DFT results

Experimentally, Li3PO4 (Pnma) has an optical gap of 8.16 eV (single crystal, 293 K, optical absorption edge at K = 100 cm-1). According to r²SCAN, beta-lithium phosphate has a calculated least direct gap of 6.94 eV.

According to phonons alone in r2SCAN, at 300 K, ZrTi2PdO (Cmcm, #63) (spin-orbit: if heavy) has a phonon-limited resistivity at 300 K of 71.15 μΩ cm and a mean free path of electrons at 300 K in r2SCAN, with any correction for spin-orbit coupling of 2.8 nm.

According to r2SCAN+rVV10, silicon monotelluride (Cmc21, #36) has a lowest optical vibration at Γ of 58 cm⁻¹ and a highest vibration at Γ, with the longitudinal shift of 510 cm⁻¹.

According to r²SCAN, Li2MnPt9 (P4/mmm, #123) has a shear modulus of 90 GPa and a Young's modulus of 236 GPa.